1. InBr [Cmcm, no. 63]: HSE06 atomic volume 33.9 Å^3/atom; vs expt.: volume 32.67 Å³/atom (diffraction)
2. Heusler ScPd2Sn: CHGNet 0.3.0 (machine-learned potential) atomic volume 18.0 Å^3/atom; vs expt.: volume 17.19 Å³/atom (diffraction)
3. FrRbK2OI2 [I4mm, no. 107]: r2SCAN+D3(BJ) atomic volume 38.6 Å^3/atom
4. SnGe3O4 [P1, no. 1], +0.75% biaxial strain in the (001) plane: rVV10 atomic volume 17.7 Å^3/atom
5. MgNiP [P-6m2]: optB88-vdW atomic volume 15.1 Å^3/atom
6. LaYInZn [F-43m, no. 216]: MACE-MPA-0 (machine-learned potential) atomic volume 27.1 Å^3/atom
7. Pd2In3 [P-3m1, no. 164], -1.6% biaxial strain in the (0001) plane: TM atomic volume 19.3 Å^3/atom
8. K3AgBr3I [Cm]: HSE06 atomic volume 37.3 Å^3/atom
9. Ag6AsPS8 [Pm], -0.8% uniaxial strain along [100]: CHGNet 0.3.0 (machine-learned potential) atomic volume 23.0 Å^3/atom
10. chalcopyrite AuInTe2: r²SCAN atomic volume 33.4 Å^3/atom
11. LaAuCuGa [R3m, no. 160]: r2SCAN+rVV10 atomic volume 20.8 Å^3/atom
12. Sn3Pb3Si2 [P3m1], +0.5% biaxial strain in the (0001) plane: PET-OMat-S (machine-learned potential) atomic volume 34.7 Å^3/atom
13. BaCd2C3N6 [C2/m, no. 12]: PBEsol atomic volume 14.8 Å^3/atom
14. Sr3CaH8 [I4/mmm, no. 139]: SOGGA atomic volume 15.3 Å^3/atom
15. Co3CuAl2 [P4mm]: OFR2 atomic volume 11.3 Å^3/atom
16. Sc2HfSe4 [Cmmm, no. 65]: r²SCAN atomic volume 22.5 Å^3/atom
17. Ti2NiAg [P4/mmm, no. 123]: r²SCAN atomic volume 15.0 Å^3/atom
18. Rb2TeBr3Cl3 [Cm, no. 8]: r²SCAN atomic volume 33.3 Å^3/atom
19. laitakarite (Bi4Se3) [R-3m], -1.5% uniaxial strain along [1-100]: MACE-MPA-0+D3(BJ) (machine-learned potential) atomic volume 30.0 Å^3/atom; vs expt.: unstrained Bi4Se3 (R-3m): volume 30.08 Å³/atom (diffraction)
20. 3R-LaCuO2, -2.4% biaxial strain in the (0001) plane: SCAN+rVV10 atomic volume 17.3 Å^3/atom; vs expt.: unstrained LaCuO2 (R-3m): volume 18.10 Å³/atom (diffraction)
21. InGa4BP6 [P3m1, no. 156]: r2SCAN+D3(BJ) atomic volume 19.4 Å^3/atom
22. MgHg3SeTe3 [R3m, no. 160], +0.8% biaxial strain in the (0001) plane: SOGGA atomic volume 32.8 Å^3/atom
23. NS [P21/c, no. 14]: HSE06+D3 atomic volume 18.2 Å^3/atom
24. tau-MnAl, -1% uniaxial strain along [100]: BEEF-vdW atomic volume 13.2 Å^3/atom
25. Cs2RbMg3H9 [R-3m, no. 166]: PBEsol atomic volume 15.6 Å^3/atom
26. Be3CdSe2Te2 [C2, no. 5]: PBEsol atomic volume 21.8 Å^3/atom
27. CaPd2Ga3 [P6/mmm, no. 191]: PET-MAD-S 1.6 (machine-learned potential) atomic volume 17.8 Å^3/atom
28. Ti3Sn [Pm-3m, no. 221]: SevenNet-l3i5 (machine-learned potential) atomic volume 18.1 Å^3/atom
29. BaSr2LaO4 [Cm, no. 8]: r²SCAN atomic volume 18.0 Å^3/atom
30. Cs3La2ScS6 [Cm, no. 8]: PET-MAD-S 1.6+D3(BJ) (machine-learned potential) atomic volume 29.8 Å^3/atom
31. chalcopyrite CuGaSe2, +0.5% biaxial strain in the (100) plane: HSE06 atomic volume 22.3 Å^3/atom; vs expt.: unstrained CuGaSe2 (I-42d): volume 21.76 Å³/atom (293 K, diffraction)
32. CdZn2S3 [P63mc, no. 186]: r²SCAN atomic volume 21.4 Å^3/atom